Computed values

[HSE12] m-HfO2: calculated direct band gap = 6.207 eV [observed: smallest direct gap = 5.61 eV (monoclinic, powder, 300 K, diffuse reflectance)]
[vdW-DF2] MgPt2In, slab model of the (100) surface, film thickness ca. 8 Å, Miller indices {110} referred to the underlying tetragonal lattice (remark: doubtful): density of electronic states g(E) within roughly 0.2 eV on either side of the Fermi level = 0.427 states/eV per atom
[HISS] trigonal TlCdSbBr6 [P312, No. 149], (11-20)-oriented surface, 3.6-Å-thick slab: calculated direct band gap = 3.022 eV
[DFT-HSE06] tetragonal FePtPdNi [I-4m2, No. 119], (100)-oriented surface, 5.7-Å-thick slab (remark: doubtful): spin polarisation near the Fermi level = -23.26 %
[DFT-PBEsol] tetragonal Rh4CuAl5 [P4/mmm, No. 123], (101)-oriented surface, 11.6-Å-thick slab: γ_surf = 2.73 J/m2
[DFT-HSE06] cubic MgHf3N4 [Pm-3m, No. 221], neutral nitrogen-site vacancy (V_N) (next to 6 Hf), supercell size: 32 atoms, reference: pure elements (remark: doubtful: it includes the strain energy of another functional's geometry): E_form = 3.71 eV
[DFT-PBEsol] rhombohedral PtPdAgB [R3m, No. 160], neutral palladium-on-silver antisite defect (Pd_Ag), supercell size: 28 atoms, reference: pure elements: E_form = 0.21 eV
[GW (G0W0 from r²SCAN)] In2SeS [P3m1], neutral Se vacancy (site 1 of 3), 36-atom cell: calculated maximum gap around the Fermi energy = 1.467 eV, calculated energy gap between occupied and unoccupied states = 1.467 eV
[PBEsol+DMFT] Ni2TeSe3 [C2/m]: maximum long-time d-shell magnetic moment in the paramagnetic phase = 0.098 μB, highest instantaneous on-site magnetic moment of the d electrons = 1.065 μB, quasiparticle mass enhancement = 1.164
[DFT-r2SCAN] monoclinic Ti5PtZn2 [C2/m, No. 12], gallium-on-zinc substitution (Ga_Zn), 1/8 substitution: substitution energy E_sub = -0.68 eV
[DFT-PBEsol] Ta2Pt4Ni3 [C2/m], (001) surface, 7.5 Å film: work function Φ = 4.97 eV
[DFT-PBEsol] LaSc2In3 [P4/mmm]: calculated energy gap = 0.00 eV
[PET-OMAD-S (machine-learned potential)] monoclinic SnPb2CdTe4 [P2/m, No. 10]: B_0 = 44 GPa
[DFT-PBEsol] In2Te [C2/m], (010) surface, 10.9 Å film: work function Φ = 4.18 eV
[DFT-PBEsol] tetragonal Th2NBiO [I-4m2, No. 119]: elastic tensor component C44 = 31.62 GPa, Poisson's ratio (Voigt–Reuss–Hill average) = 0.291, longitudinal sound velocity v_l (polycrystalline) = 3.885 km s⁻¹, transverse acoustic velocity v_T in polycrystalline form = 2.110 km s⁻¹, Debye temperature (elastic) = 253.7 K
[DFT-PBEsol] monoclinic Ni2V2O7 [C2/c, No. 15] (remark: not the ground state): B_0 = 98 GPa
[DFT-HSE06] rutile-type SiO2, lithium-on-silicon substitution (Li_Si), 1/8 substitution: calculated maximum gap around the Fermi energy = 5.899 eV, calculated energy gap between occupied and unoccupied states = 0.000 eV, total magnetic moment per cell = 3 μB, largest atomic spin magnetic moment = 0.362 μB [observed: undoped SiO2 (P42/mnm): optical gap = 8.75 eV (single crystal, 290 K, optical absorption threshold)]
[PBEsol+U] Ti2Sn [P63/mmc] (remark: doubtful: the average over energy may be far from the value at the Fermi level itself, and can even change the other way): density of electronic states g(E) within roughly 0.4 eV on either side of the Fermi level = 0.913 states/eV per atom
[TASK] orthorhombic YNbIr2Sb2 [Pmn2_1, No. 31], (100)-oriented surface, 8.9-Å-thick slab: E_vac − E_CBM = 3.46 eV
[DFT-r2SCAN] NaCl-type SnAs, (110)-oriented surface, 8.1-Å-thick slab: γ_surf = 0.51 J/m2
[DFT-PBEsol] In8PAs6Sb [Pmm2], neutral F interstitial, 32-atom cell, from the pure elements: E_form = -2.13 eV
[DFT-PBEsol] Y8Ge5Sn [I-4]: B_0 = 71 GPa
[r²SCAN+SOC] rhombohedral Sc4Au3In [R-3m, No. 166], (11-20)-oriented surface, 7.2-Å-thick slab: work function Φ = 3.85 eV
[DFT (LDA)] In2S [R-3m], neutral In interstitial, 24-atom cell, In-rich (remark: doubtful: it includes the strain energy of another functional's geometry): E_form = 0.56 eV